Calculated properties

Li5Ni2CuN3 in Amm2 was studied in r2SCAN, where its ΔE$_{f}$ equals -0.37 eV per atom.
Within r²SCAN+rVV10, C18F16 in P-1 is found to have a ΔE$_{f}$ of -0.86 eV per atom.
LiCu$_{2}$PS$_{4}$ in Pmn2$_{1}$ was studied in r2SCAN, where its ΔE$_{f}$ equals -0.61 eV per atom.
Zr$_{4}$Al$_{3}$ in P6/mmm was studied in r2SCAN, where its ΔE$_{f}$ equals -0.51 eV per atom.
Within r2SCAN, Cu$_{2}$SiTeS$_{2}$ in Imm2 is found to have a ΔE$_{f}$ of -0.39 eV per atom.
Within r²SCAN+rVV10, zircon-type ScAsO4 in I41/amd is found to have a ΔE$_{f}$ of -2.53 eV per atom.
Within HSE06, Na$_{2}$Ti$_{3}$O$_{7}$ in P2$_{1}$/m is found to have a ΔE$_{f}$ of -2.89 eV per atom. When Na2Ti3O7 (P21/m) is measured, the formation enthalpy is -3482 kJ/mol (298 K, Kubaschewski's thermochemical tables).
Within r²SCAN+rVV10, Hg$_{2}$C in Pn$\bar{3}$m is found to have a ΔE$_{f}$ of 0.84 eV per atom.